DFT results

crystal	symmetry	case	method	remark	result	experiment
MoSe4V	#187	-	MACE-MPA-0 (machine-learned potential)	doubtful: it includes the strain energy of another functional's geometry	formation energy -0.68 eV per atom	-
Bi5Ga4In2P	#156	-	r2SCAN meta-GGA	-	min. optical phonon freq. at Γ (imag. as negative) 20.19 cm-1	-
AlAsBSb	#25	biaxially strained by -0.5% in the (001) plane	r2SCAN meta-GGA	-	near-Fermi-level density of states (DOS, window half-width ≈ 0.2 eV) 0.038 states/eV per atom; E_strain 0.512 meV atom⁻¹; mean in-plane normal stress in the tension-positive convention -0.765 GPa	-
La2PtSe	#166	-	DFT (PBEsol)	-	elastic stiffness constant C33 121.7 GPa; elastic stiffness constant C44 24.49 GPa; ħω_p (directional average) 2.550 eV; in-plane Drude plasma frequency 2.867 eV; unscreened plasma frequency along c 1.752 eV; direction-averaged ρλ 32.39 10⁻¹⁶ Ω m²	-
AlInN4Sc2	#160	biaxially strained by +1.5% in the (0001) plane	mBJ	-	theoretical minimum direct band gap 2.566 eV	-
Al4Nb4V3W	#10	-	DFT (PBEsol)	-	polycrystalline longitudinal sound velocity 6.351 km/s; transverse acoustic velocity vT in polycrystalline form 3.443 km/s; Debye temperature (elastic) 458.7 K	-
Rh3Sb	#139	-	r2SCAN meta-GGA	-	mass density 11.80 g/cm^3; mean NN distance 2.753 Å; a 4.002 Å; c 7.564 Å; mean bond length between the Rh site and its 12 nearest neighbours 2.779 Å	-
BiO3Sc	#9	biaxially strained by +3% in the (100) plane	DFT (PBEsol)	-	mean atomic volume 14.1 A^3/atom	unstrained BiO3Sc (C2): volume 13.73 Å³/atom (diffraction)
Al3Ga2P5	#119	at p = 3 GPa	OFR2	-	mean atomic volume 19.6 A^3/atom	-
CuNi5	#123	-	DFT (PBEsol)	-	formation energy 0.02 eV per atom	-
YPdP	P63/mmc	+1% biaxial strain in the (0001) plane	r2SCAN meta-GGA	-	mean atomic volume 19.0 A^3/atom	-
AgCdCuGeS3Se	#1	-	HSE06 hybrid DFT	-	mass density 4.933 g/cm^3; mean NN distance 2.345 Å; a 5.659 Å; unit-cell edge length b 5.688 Å; c 6.821 Å; mean bond length at the Ag site for 4-fold coordination 2.568 Å	-